ordered GeS0.5Te0.5 (Cm) / TPSS (remark: doubtful: it includes the strain energy of another functional's geometry) / E_f: -0.15 eV atom⁻¹
Lu2Y2S3O3 (C2) / PBE (remark: doubtful) / direction-averaged hole mass m_h (harmonic mean): 1.115 m_0
TiNbCo4 (F-43m), W substituting for Nb, 1 in 4 / WC / DOS near E_F (about ±0.4 eV): 1.535 states/eV per atom / spin polarization near the Fermi level: -10.43 % / largest local magnetic moment (spin contribution): 0.414 Bohr magnetons
Ti2AlGaO6 (R3) / PBE / DOS near E_F (about ±0.4 eV): 0.504 states/eV per atom / spin polarization near the Fermi level: 95.71 % / largest local magnetic moment (spin contribution): 0.788 Bohr magnetons
CsMn2P2 (I4/mmm), (101) surface, 3.7 Å film / PBE / theoretical E_g: 0.00 eV
tetragonal barium titanium oxide (P4mm) / PBEsol / mean high-frequency relative permittivity: 6.208 / long-wavelength refractive index n_∞ averaged over polarisation directions: 2.492 [lab value: electronic permittivity = 5.76 (square of refractive index), refractive index = 2.4 (average)]
KNi2Se2 (I4/mmm) / SevenNet-l3i5 (machine-learned potential) / V/N: 20.4 Å³/atom [lab value: volume = 20.49 Å³/atom (diffraction)]
SnSiO4 (Cmmm), (010) surface, 12.8 Å film / LDA / E_vac − E_CBM: 5.95 eV
K2NiF4-type rubidium tetrachlorocadmate / r²SCAN (remark: doubtful: it includes the strain energy of another functional's geometry) / E_f: -1.88 eV atom⁻¹
GaAl4InN6 (Cm) / PBE+D3(BJ) (remark: doubtful: it includes the strain energy of another functional's geometry) / E_f: -1.04 eV atom⁻¹
gallium monoarsenide / r2SCAN+D4 / K_0: 76 GPa [lab value: bulk modulus = 74.66 GPa (298 K, isothermal)]
Ba3P4 (Fdd2), (010) surface, 18.3 Å film / PBE / surface formation energy: 0.45 J/m2
zinc blende tin monocarbide, B replacing Sn (BSn), 12.5% B / PBE / unit cell dimension a: 4.938 Å / average bond length at the dopant site (4 nearest neighbors): 1.833 Å / change in average atomic volume: -8.100 %
ordered Ge0.75Si0.25 (P3m1), neutral Si vacancy defect (VSi) (site 2 of 2), 32-atom cell / PBEsol / average outward movement of the atoms coordinating the defect site: -0.222 Å / maximum atomic displacement in the host lattice: 0.561 Å
Nb3CN2 (R32), neutral Nb vacancy, 24-atom cell, from the pure elements / PBE (remark: doubtful: it includes the strain energy of another functional's geometry) / formation enthalpy: 3.82 eV
GST-124 (R-3m), neutral Sb vacancy defect (VSb), 28-atom cell, from the pure elements / SCAN (remark: doubtful: it includes the strain energy of another functional's geometry) / formation enthalpy: 0.87 eV